First-principles data

- Al2AsBi in R3m, No. 160: MACE-MPA-0 (machine-learned potential) V/N 27.8 Å^3/atom
- CaSiO3 in R-3c: PBEsol+D3 V/N 13.3 Å^3/atom [measured: CaSiO3 (P-1): volume = 13.23 Å³/atom (diffraction)]
- Au3Cd2 in C2/m: PBEsol V/N 17.9 Å^3/atom
- titanium(IV) oxide in P3_221, No. 154: MACE-MPA-0 (machine-learned potential) V/N 19.7 Å^3/atom [measured: TiO2 (P42/mnm): volume = 10.41 Å³/atom (diffraction)]
- Al2ZnMgSc2O8 in Imm2, No. 44: LDA V/N 10.4 Å^3/atom
- Ga3AsSb2 in P3m1, No. 156: MACE-MPA-0 (machine-learned potential) V/N 27.8 Å^3/atom
- NbTaTe4Se4 in P2, No. 3: r2SCAN V/N 26.6 Å^3/atom
- 3R-molybdenum(IV) selenide: CHGNet 0.3.0+D3(BJ) (machine-learned potential) V/N 19.8 Å^3/atom